According to LDA, InVTe4 [No. 187] (spins ferromagnetic) has a magnetic moment per atom of 0.0 μB/atom.

At the SevenNet-l3i5 (machine-learned potential) level, Fe3CoNi8 [No. 47] (remark: without LO-TO splitting) shows a maximum zone-center phonon frequency (no LO-TO splitting) of 275 cm⁻¹.

According to PBE, VNb2N3 [No. 71] has a magnetic moment per atom of 0.2 μB/atom.

According to SevenNet-l3i5 (machine-learned potential), Pb4HgSnSe6 [No. 164] (remark: without LO-TO splitting) has a maximum zone-center phonon frequency (no LO-TO splitting) of 156 cm⁻¹.

At the PBE level, LaLuO3 [No. 156] (-0.8% biaxial strain in the (0001) plane) shows a calculated direct band gap of 4.477 eV. In experiments on LaLuO3 (Pnma), the optical gap is 5.6 eV (at an unstated temperature, on a single crystal).

At the r2SCAN+D3(BJ) level, BaLaBi2Sb2 [No. 8] shows an electronic DOS in a window of about ±0.2 eV centered on the Fermi energy of 0.564 states/eV per atom.

According to PET-MAD-S 1.6 (machine-learned potential), rocksalt ScN (+1% uniaxial strain along [001]) has an atomic volume of 11 Å3/atom. When unstrained ScN (Fm-3m) is measured, the volume is 10.94 Å³/atom (diffraction).

At the PW91 level, M-YTaO4 [No. 15] (remark: doubtful: it includes the strain energy of another functional's geometry) shows an energy relative to the P-4m2 phase of -218.1 meV atom⁻¹.

At the TASK level, ZnSnO3 [No. 161] (-3.6% biaxial strain in the (0001) plane) shows a calculated direct band gap of 2.525 eV. Experimentally, unstrained ZnSnO3 (R3c) has a band gap of 3.4 eV.

At the PET-OMAD-S (machine-learned potential) level, Ru5Pt [No. 187] (+1.5% biaxial strain in the (0001) plane) shows an atomic volume of 14 Å3/atom.

According to PBE, Cd3Zn2O5 [No. 166] (-1% uniaxial strain along [0001]) has a unit-cell parameter a of 3.247 Å, a lattice parameter c of 39.72 Å, a density ρ of 7.527 g/cm³, an average nearest-neighbour interatomic distance of 2.264 Å, a minimum first-shell coordination distance d_min of Cd of 2.350 Å and a maximum first-shell Cd–neighbour separation r_max of 2.366 Å.

At the r2SCAN+D3(BJ) level, KLaHf2O6 [No. 121] shows an atomic volume of 14 Å3/atom.